r2SCAN+rVV10 run on BaLi₂Te₂ (#139) finished: formation enthalpy = -1.52 eV/atom
PBE run on Cs3AcCl6 (R-3c) finished: formation enthalpy = -2.24 eV/atom
r²SCAN run on CsO₆UV (#14) finished: formation enthalpy = -2.94 eV/atom
r²SCAN run on C₂K₂N₂Ni (#139) finished: formation enthalpy = -0.29 eV/atom
r²SCAN run on Ba₂O₄Rh (#139) finished: formation enthalpy = -2.15 eV/atom
HSEsol run on CsSb (cesium monoantimonide) (#76) finished: formation enthalpy = -0.48 eV/atom
r2SCAN+rVV10 run on F₂H₂Na₂O₁₀S₃ (#18) finished: formation enthalpy = -1.66 eV/atom
r²SCAN run on Al₄CO₄ (aluminum tetraoxycarbide) (#36) finished: formation enthalpy = -2.47 eV/atom; vs experimental value: formation enthalpy -2303 kJ/mol (powder, 298.15 K, vapour pressure measurements)
PBE run on Eu₂SiS₄ (europium thiosilicate) (#11) finished: formation enthalpy = -1.54 eV/atom
r2SCAN+rVV10 run on Au₂CaO₄ (#88) finished: formation enthalpy = -1.28 eV/atom
r²SCAN run on LiMnS₂ (#12) finished: formation enthalpy = -1.16 eV/atom
PBE run on HgO₆Ta₂ (#36) finished: formation enthalpy = -2.23 eV/atom
r2SCAN+rVV10 run on Cs₃Bi₂Cl₉ (cesium nonachlorodibismuthate) (#164) finished: formation enthalpy = -1.79 eV/atom
r2SCAN+rVV10 run on Ag₂WO₄ (silver tungstate) (#70) finished: formation enthalpy = -1.38 eV/atom; vs experimental value: Ag2WO4 (phase not stated): formation enthalpy -221.2 kcal/mol (298 K)
r²SCAN run on BiMn₃N₃Ra₃ (#69) finished: formation enthalpy = -0.56 eV/atom
r²SCAN run on CoGa₂Mn (#136) finished: formation enthalpy = -0.16 eV/atom
r2SCAN+rVV10 run on Cl₂NbO₅Re (#1) finished: formation enthalpy = -1.89 eV/atom
PBE run on B₂W₃Y (#191) finished: formation enthalpy = -0.04 eV/atom
r2SCAN+rVV10 run on Cu₄Gd₂GeSi₃ (#123) finished: formation enthalpy = -0.61 eV/atom
HSE06 run on KMgSb (P4/nmm) finished: formation enthalpy = -0.69 eV/atom
r²SCAN run on A15 Cr₃Ge, no spin finished: formation enthalpy = 0.09 eV/atom
PBE run on H₆LiMnSr₂ (#225) finished: formation enthalpy = -0.42 eV/atom
r²SCAN run on CeF₂O (#19) finished: formation enthalpy = -3.88 eV/atom
r²SCAN run on Br₆Cs₂Ni (#225) finished: formation enthalpy = -1.15 eV/atom
HSE06 run on BeCaO₅Sm₂ (#19) finished: formation enthalpy = -3.28 eV/atom
r²SCAN run on As₂Na₂Pd (#14) finished: formation enthalpy = -0.56 eV/atom
vdW-DF-cx run on AgSeTl (#62) finished: formation enthalpy = -0.22 eV/atom; vs experimental value: formation enthalpy -74.3 kJ/mol (298 K, EMF)
HSE06 run on FeLi₂O₃ (#43) finished: formation enthalpy = -1.75 eV/atom
r²SCAN run on Ga₄MnPd (#125) finished: formation enthalpy = -0.21 eV/atom
PBE run on Ba2SnS4 (Ama2) finished: formation enthalpy = -1.45 eV/atom
r²SCAN run on CoPPd (#129) finished: formation enthalpy = -0.55 eV/atom
r2SCAN+rVV10 run on KNaSe (#129) finished: formation enthalpy = -1.31 eV/atom